CePdP (cerium palladium phosphide) (space group P63/mmc) / PET-OMat-S (machine-learned potential) / volume 20.1 Å³ per atom
intermetallic Ca10CuAg (space group I4/mmm), ε_biax = -1.2% in the (110) plane / HISS / volume 37.4 Å³ per atom
FeRuSi2 (iron ruthenium silicide) (space group P4/mmm) / SOGGA11 / volume 11.9 Å³ per atom
LaZrCo2Si2 (lanthanum zirconium cobalt silicide) (space group P-3m1), ε_biax = -3% in the (0001) plane / vdW-DF2 / volume 18.4 Å³ per atom
intermetallic CaPdGa2Sn (space group Fmm2) / PET-OMat-S (machine-learned potential) / volume 21.9 Å³ per atom
intermetallic TaMo (space group Cmme) / PET-OMat-S (machine-learned potential) / volume 16.9 Å³ per atom
Fe2PdAl3 (space group P-3m1) / MACE-MPA-0 (machine-learned potential) / volume 12.6 Å³ per atom
Ti2Al (space group I4/mmm) / DFT-r2SCAN / volume 16.6 Å³ per atom
BiInF4 (bismuth indium fluoride) (space group C2/c) / HSE03+SOC / volume 21.5 Å³ per atom
In5NP4 (space group R3m), +3% uniaxial deformation along [0001] / HISS / volume 23.4 Å³ per atom
ZnS (zinc sulfide) (space group P3m1), ε_biax = +2% in the (11-20) plane / MACE-MPA-0 (machine-learned potential) / volume 20.7 Å³ per atom; vs observed: unstrained ZnS (10-layer polytype, P63mc): volume 19.76 Å³/atom (diffraction)
Ga3AlAsSb3 (space group Pmm2), ε_biax = -1.2% in the (100) plane / SevenNet-0 (machine-learned potential) / volume 27.9 Å³ per atom
Si (space group Pbam) / DFT-r2SCAN / volume 20.9 Å³ per atom; vs observed: Si (Fd-3m): volume 20.02 Å³/atom (diffraction)
intermetallic V2Pd (space group P4/nmm), at 2 GPa / optB86b-vdW / volume 13.6 Å³ per atom
Y2SiS (space group R-3m) / r²SCAN+SOC / volume 23.4 Å³ per atom
C11b Ti2Pd / DFT-HSE06 / volume 15.9 Å³ per atom; vs observed: volume 16.00 Å³/atom (diffraction)
ScLu2AlO6 (scandium lutetium aluminum oxide) (space group C2/m) / DFT-r2SCAN / volume 11.1 Å³ per atom
RbKNaAs (rubidium potassium sodium arsenide) (space group P63mc) / r²SCAN0 / volume 33.9 Å³ per atom
ZnO (space group P42/mnm) / DFT-PBEsol / volume 12.3 Å³ per atom; vs observed: ZnO (P63mc): volume 11.90 Å³/atom (298 K, diffraction)
baddeleyite-type NbNO, ε_biax = +0.5% in the (010) plane / DFT-PBEsol / volume 10.6 Å³ per atom; vs observed: unstrained NbNO (P21/c): volume 10.65 Å³/atom (diffraction)
V8Au (space group I4/mmm), -2% biaxial strain in the (001) plane / PET-OMat-S (machine-learned potential) / volume 13.7 Å³ per atom
Na3H2At (space group I4/mmm) / PET-MAD-S 1.6 (machine-learned potential) / volume 21.2 Å³ per atom
Pb3HgSeTe3 (space group Amm2) / DFT-PBEsol / volume 31.8 Å³ per atom
intermetallic W2CoPt (space group Pmm2) / DFT-PBEsol / volume 14.0 Å³ per atom